DFT results

At the DFT-PBE level, ZnIn<sub>2</sub>PbO<sub>6</sub> (zinc indium lead oxide) in P-6m2 shows a cell volume per atom of 13.7 Å³ per atom.

According to EAM (force field), intermetallic Ti<sub>3</sub>Mo<sub>3</sub>Co<sub>7</sub> in R3m has a cell volume per atom of 13.8 Å³ per atom.

At the DFT-PBEsol level, Ge<sub>2</sub>Si in C2/m (+0.5% isotropic strain within the (001) plane) shows a cell volume per atom of 22.1 Å³ per atom.

At the DFT-PBEsol level, MnVO<sub>3</sub> (manganese vanadium oxide) in R3c shows a cell volume per atom of 8.9 Å³ per atom.

At the DFT-r2SCAN level, stannite SnZnCu<sub>2</sub>S<sub>4</sub> (-1.6% uniaxial strain parallel to [001]) shows a cell volume per atom of 19.7 Å³ per atom. In experiments on unstrained SnZnCu2S4 (I-4), the volume is 20.02 Å³/atom (293 K, diffraction).

According to DFT (LDA), ordered Hf<sub>0.5</sub>Zr<sub>0.5</sub>S<sub>2</sub> in P-3m1 (pressurized to 2 GPa) has a cell volume per atom of 19.9 Å³ per atom.

According to DFT-PBEsol, WMoRuO9 in P4mm has a cell volume per atom of 13.4 Å³ per atom.

According to rev-vdW-DF2, Ga3B3N4P2 in P3m1 has a cell volume per atom of 12.0 Å³ per atom.

According to DFT-PBEsol, Li2GeS3 in Cmc21 has a cell volume per atom of 20.1 Å³ per atom.

According to PET-MAD-S 1.6 (machine-learned potential), ordered In<sub>0.5</sub>Ga<sub>0.5</sub>Se<sub>0.25</sub>Te<sub>0.75</sub> in Fmm2 has a cell volume per atom of 29.8 Å³ per atom.

According to PBE+U, Rb<sub>2</sub>VWO<sub>6</sub> (rubidium vanadium tungsten oxide) in P4/mmm has a cell volume per atom of 13.1 Å³ per atom.

According to MACE-MPA-0 (machine-learned potential), GePb<sub>3</sub>C<sub>3</sub>Sn in Pmm2 (-0.75% uniaxial strain parallel to [100]) has a cell volume per atom of 20.6 Å³ per atom.